First-principles data

compound & space group & case & method & remark & result & lab value \\
\hline
HfSiO4 (hafnium orthosilicate) & I41/amd, No. 141 & - & DFT (r2SCAN) & - & computed widest gap near the Fermi level 5.991 eV; computed gap between filled and empty levels 5.991 eV & HfSiO4 (amorphous): band gap = 6.0 eV \\
Cr2MgTe4 & I41/amd, No. 141 & Ti atom occupying a Cr lattice site (Ti_{Cr}), 1 in 8 & hybrid DFT (HSE06) & - & computed widest gap near the Fermi level 0.575 eV; computed gap between filled and empty levels 0.575 eV; net spin moment of the cell 22 μB; largest spin moment on one atom 3.299 μB & - \\
WMoSe4 & R3m & neutral Se vacancy (site 1 of 4), 24-atom cell & r²SCAN+rVV10 & - & computed widest gap near the Fermi level 0.675 eV; computed gap between filled and empty levels 0.675 eV & Mo0.5W0.5Se2 (monolayer, P63/mmc): optical gap = 1.57 eV (monolayer, 300 K, photoluminescence) \\
ordered BaSe0.5Te0.5 & R-3m, No. 166 & - & hybrid DFT (HSE06) & - & computed widest gap near the Fermi level 2.416 eV; computed gap between filled and empty levels 2.416 eV & - \\
K3H2F & I4/mmm & neutral H vacancy, 30-atom cell & hybrid DFT (HSE06) & - & computed widest gap near the Fermi level 2.826 eV; computed gap between filled and empty levels 1.204 eV; net spin moment of the cell 1 μB; largest spin moment on one atom 0.021 μB & - \\
Al4AsSb3 & P3m1 & - & DFT (PBEsol) & - & computed widest gap near the Fermi level 0.274 eV; computed gap between filled and empty levels 0.274 eV & - \\
InAl3B2P6 & P3m1 & neutral P vacancy (site 6 of 6), 36-atom cell & r²SCANh & doubtful & computed widest gap near the Fermi level 0.771 eV & - \\
zinc gallate spinel & - & - & hybrid DFT (HSE06) & - & computed widest gap near the Fermi level 4.409 eV; computed gap between filled and empty levels 4.409 eV & - \\
WO3 (tungsten(VI) oxide) & P-421m, No. 113 & - & HSE06@PBE & - & computed widest gap near the Fermi level 2.815 eV; computed gap between filled and empty levels 2.815 eV & WO3 (P21/c): band gap = 2.8 eV (approximate) \\
CaFeOSe & P21 & - & HISS & - & computed widest gap near the Fermi level 3.837 eV; computed gap between filled and empty levels 3.837 eV; largest spin moment on one atom 3.360 μB & CaFeOSe (Cmc21): ordered moment = 3.52 μB (for Fe, 5 K, powder neutron diffraction); CaFeOSe (Pnma): optical gap = 1.83 eV (taking the gap as indirect, at room temperature, by optical absorption, on a single crystal) \\
trirutile zinc tantalate & - & Ni atom occupying a Zn lattice site (Ni_{Zn}), 1 in 4 & RS-DDH & - & computed widest gap near the Fermi level 4.773 eV; computed gap between filled and empty levels 4.773 eV; net spin moment of the cell 2 μB; largest spin moment on one atom 1.752 μB & undoped ZnTa2O6 (Pbcn): band gap = 4.36 eV \\
Zn2CrAl3O8 & R-3m & neutral Al-on-Zn antisite, 28-atom cell & hybrid DFT (HSE06) & doubtful: the moment doesn't fit the electron count, so bands are partly filled on this k-mesh & computed widest gap near the Fermi level 3.588 eV; computed gap between filled and empty levels 0.000 eV; net spin moment of the cell 6.75 μB; largest spin moment on one atom 3.410 μB & - \\